Formula  Symmetry  Case  Functional  Remark  Result  experiment
cubic Bi4Pb3Pd3  #220  -  r2SCAN+rVV10  -  formation energy -0.1 eV atom⁻¹  -
monoclinic Hf6N4S4Sr  #10  -  r²SCAN  -  bulk modulus K 122 GPa  -
orthorhombic Al2Ir3Li2Ru3Sn3Ta5  #44  -  r²SCAN  -  formation energy -0.6 eV atom⁻¹  -
rhombohedral Al4C3  #167  -  r²SCAN  -  mean atomic volume 12 Å^3/atom  Al4C3 (R3m): volume 11.39 Å³/atom (diffraction)
orthorhombic B2CaRu2  #70  -  r²SCAN  -  total magnetic moment per atom 0.0 μB/atom  -
tetragonal GaIMgO6  #102  -  r2SCAN+rVV10  -  density ρ 5.60 g cm⁻³; E_compound − E_competing phases -29 meV atom⁻¹; E_coh per atom 4.11 eV atom⁻¹  -
tetragonal AgCTi2  #129  -  r²SCAN  -  total magnetic moment per atom 0.0 μB/atom  -
NbNi4Bi  P4/nmm  -  r²SCAN  -  modulus of rigidity (G) 40 GPa; Young's modulus 102 GPa  -
Mn3N  Cmcm  (010) surface, slab: large  r²SCAN  -  r²SCAN adsorption energy of C 1.68 eV; r²SCAN adsorption energy of O -1.09 eV; r²SCAN adsorption energy difference ΔE_C* − ΔE_O* 2.77 eV  -
tetragonal Rh2Sb2SnZr (001) surface  #115  -  r²SCAN  -  r2SCAN molecular adsorption energy of H2 -0.30 eV  -
trigonal AsGa2Ge2Te  #164  -  r2SCAN+rVV10  -  formation energy -0.2 eV atom⁻¹  -
half-Heusler AsCoHf  -  -  r²SCAN  -  mean atomic volume 16 Å^3/atom  -
rhombohedral ordered Ba3.5Sr0.5Pb3TiO12  #146  -  HSE06  -  calculated Eg (with SOC) 1.64 eV; density ρ 7.87 g cm⁻³; E_compound − E_competing phases 22 meV atom⁻¹  -
rhombohedral ordered MgTe0.2Se0.6S0.2 (10-17) surface  #160  -  r2SCAN+rVV10  -  specific surface energy 0.5 J/m^2  -
orthorhombic BaCuPTeZn  #62  hydrogen interstitial (H_{i})  the study of a defect (r2SCAN, against HSE06's band edges)  -  ΔEf of the defect at midgap under optimal growth conditions for its formation 1.33 eV  -
hexagonal AlRe3Ti2  #194  -  r²SCAN  -  formation energy -0.4 eV atom⁻¹  -
monoclinic Bi2MgTe4  #12  -  HSE06 with spin-orbit coupling  -  calculated VBM–CBM gap 0.8 eV  -
Ca2MgB12O21  Pm  -  r²SCAN  -  total magnetic moment per atom 0.0 μB/atom  -
monoclinic Ir2La6Rh  #15  -  r²SCAN  -  mean atomic volume 33 Å^3/atom  -
rhombohedral Bi4CuMg2NiSm2 (01-18) surface  #160  no spin  r2SCAN+rVV10  -  specific surface energy 0.9 J/m^2  -
trigonal BaMg2N2  #164  -  r2SCAN+rVV10  -  density ρ 4.57 g cm⁻³; E_compound − E_competing phases 69 meV atom⁻¹; E_coh per atom 3.90 eV atom⁻¹  -
NiSi2  Fm-3m  -  LDA  -  formation energy -0.5 eV atom⁻¹  formation enthalpy -94.5 kJ/mol (298 K)
tetragonal Au8In7PbSe16  #81  -  HSEsol  -  total magnetic moment per atom 0.0 μB/atom  -
Cs4K3NaW4S16  P1  (011) surface, against: water  band alignment (HSE06, as a correction to r2SCAN+rVV10)  -  height of the HSE06 conduction band edge above the water reduction level at pH 7 0.98 eV; OER driving force of photogenerated holes at pH 7 from HSE06 0.43 eV; lesser of the H₂ and O₂ evolution margins in neutral water at the lowest-energy facet with the HSE06 hybrid functional 0.43 eV  -
cubic O5Ta2  #225  zirconium incorporated on the tantalum sublattice (Zr_{Ta})  r2SCAN, against HSE06's band edges  -  donor ionization energy 3.57 eV; acceptor CTL w.r.t. VBM 1.14 eV; deepest defect transition level, from the nearer of the VBM and CBM 1.14 eV  -
tetragonal O6Sr2TiV  #139  -  HSE06  -  largest atom-resolved magnetic moment 0.75 μB; saturation magnetization 0.00 T; energetic preference for ferromagnetism over the lowest-lying alternative ordering -15 meV per magnetic atom  -
orthorhombic Cs2O4W (010) surface  #62  -  r2SCAN+rVV10  -  specific surface energy 0.3 J/m^2  -
Cu5Sc3In2O10  C2/m  -  HSE06  -  calculated VBM–CBM gap 3.0 eV  -
orthorhombic BiCu2S4Sb (001) surface  #31  -  r2SCAN+rVV10  -  specific surface energy 0.4 J/m^2  -
monoclinic Mg4NiO6  #12  no spin  HSE06  -  calculated VBM–CBM gap 2.8 eV  -
Ca2Ti4O7  I4/mmm  (100) surface  r²SCAN  -  work function 2.4 eV  -
rhombohedral ordered Mg0.5Hg0.5Te (10-17) surface  #166  -  r2SCAN+rVV10  perhaps lowered by a distortion  specific surface energy 0.2 J/m^2  -